Calculated properties

[HSE] ThNF in R-3m, (0001) biaxial strain, ε = +1.5%: lowest zone-center optical phonon frequency (negative if imaginary) = 98.41 cm-1
[r²SCAN] monoclinic HfO₂, +2% axial strain in the [001] direction: lowest zone-center optical phonon frequency (negative if imaginary) = 106.5 cm-1, orientation-averaged phonon thermal conductivity at 300 K = 11.19 W/(m·K), average κ_L at 300 K (isotopically pure) = 11.22 W/(m·K) [measured: unstrained HfO2 (monoclinic, P21/c): thermal conductivity = 1.14 W/(m K)]
[r²SCAN] V3Ga in Pm-3n, on the lattice of Nb3Ga: magnetic moment = 0.6 Bohr magnetons per atom
[GGA-PBEsol] BaMgGe in Pnma: polycrystalline shear modulus in the Voigt-Reuss-Hill approximation = 23.35 GPa, E_Hill = 57.61 GPa, isotropic Poisson ratio (VRH) = 0.234, v_L (polycrystal) = 3.758 km s⁻¹, polycrystalline transverse sound velocity = 2.215 km s⁻¹, Debye temperature from elastic wave velocities = 242.8 K
[TPSS] Mg4GeSiO8 in P3m1: mean atomic volume = 11 Å³ per atom
[GGA-PBEsol] ilmenite-type NaNbO₃ in R-3, (0001) biaxial strain, ε = +2%: mean atomic volume = 13 Å³ per atom [measured: unstrained NaNbO3 (R-3): volume = 12.83 Å³/atom (diffraction)]
[LDA] Ag₂ZnSnS₂Te₂ in Fmm2: lowest zone-center optical phonon frequency (negative if imaginary) = 31.03 cm-1
[GGA-PBEsol] beta-TaNO in P2₁/c, (001) biaxial strain, ε = -2%: total energy per atom referenced to zero strain = 15.31 meV atom⁻¹, mean biaxial stress (tension positive) = -11.87 GPa
[Stillinger-Weber (force field)] ordered Cd₀.₇₅Zn₀.₂₅S₀.₇₅Te₀.₂₅ in P3m1: bulk modulus B_0 = 70 GPa
[PET-MAD-S 1.6+D3(BJ) (machine-learned potential)] KCuH₂ in I-42d: lowest zone-center optical phonon frequency (negative if imaginary) = -80.42 cm-1
[OFR2] Co₃In₂B₂ in Cmmm (remark: doubtful: it includes the strain energy of another functional's geometry): formation energy from the elements = 0.0 eV atom⁻¹
[rVV10] Te₅Se₃O₁₈ in R3: formation energy from the elements = -0.9 eV atom⁻¹